Computed values

According to vdW-DF2, rock-salt tin monophosphide (-4.5% uniaxial strain along [001], other dimensions held) (remark: without LO-TO splitting) has a maximum zone-center phonon frequency (no LO-TO splitting) of 153 cm⁻¹.
At the DFT (LDA) level, fluorite-type nickel disilicide shows a density of states within about 0.2 eV of the Fermi energy of 0.295 states/eV per atom and an average Fermi velocity of 6.776 10⁵ m/s.
At the PET-MAD-S 1.6 (machine-learned potential) level, TaNbSb2O10 in Pm shows a V/N of 13.7 Å^3/atom.
According to SCAN, a sheet of Sn2Ge2S3Te (remark: doubtful) has a conduction band minimum below the vacuum level of 4.37 eV.
According to HSE06@PBE, Zn2SnGeO6 in R3 (+2% biaxial strain in the (0001) plane) has a calculated E_g (direct) of 3.183 eV.
According to PET-OMat-S (machine-learned potential), ZrSi5C5Sn in Cm has a V/N of 13.7 Å^3/atom.
In the lab, LiH (Fm-3m) shows an electronic permittivity of 3.6 (low temperature) and a refractive index of 1.9847 (at 589.2 nm, 298 K, prism refraction). At the DFT-PBE level, LiH in Fm-3m shows an average high-frequency dielectric constant of 4.377, a n_avg (long-wavelength limit, mean over directions) of 2.092 and an optical birefringence (extraordinary minus ordinary) of 0.000.
According to DFT-PBE, a free-standing 2D crystal of Sb3GaSe4Te2 has an a-axis lattice constant of 4.123 Å, a lattice constant b of 6.667 Å, an average distance from each atom to its closest neighbor of 2.679 Å, a distance between the outermost atomic planes of 8.094 Å, a shortest Ga nearest-neighbour distance of 2.426 Å and a longest Ga bond length in the first coordination shell of 3.718 Å.